Sn2Pb2SeTe3 (space group C2/m, No. 12)
functional: PBEsol
V/N: 30.9 A^3/atom

Mn6Si3Ge (space group R3m, No. 160), 12 GPa
functional: PBEsol
V/N: 11.8 A^3/atom

AgZnIn2 (space group R-3m)
functional: PET-MAD-S 1.6 (machine-learned potential)
V/N: 20.5 A^3/atom

B20 manganese monosilicide (space group P213, No. 198)
functional: PBEsol
V/N: 11.3 A^3/atom
experimental value: volume 11.84 Å³/atom (diffraction)

chalcopyrite AgAlSe2 (space group I-42d)
functional: PBEsol
V/N: 24.1 A^3/atom
experimental value: volume 23.83 Å³/atom (diffraction)

chalcopyrite copper gallium telluride, uniaxial [100] strain of -1.5%
functional: PBEsol
V/N: 26.7 A^3/atom

ZrRu2N (space group P4/nmm, No. 129)
functional: PET-OMat-S (machine-learned potential)
V/N: 13.4 A^3/atom

Cr4Fe2AlGa (space group Pmmn), -3% biaxial strain in the (010) plane
functional: PBEsol
V/N: 10.8 A^3/atom

CoPt3Ni2Si3 (space group Imm2, No. 44)
functional: HISS
V/N: 13.1 A^3/atom

Hf2V3Rh (space group R-3m, No. 166), -0.5% biaxial strain parallel to (0001)
functional: HSE06
V/N: 15.9 A^3/atom

SrCu2O2 (space group I41/amd, No. 141), uniaxial [110] strain of +0.75%
functional: r²SCAN
V/N: 14.7 A^3/atom

BaCa2Ag2Ga2 (space group R-3m, No. 166)
functional: r²SCAN
V/N: 28.5 A^3/atom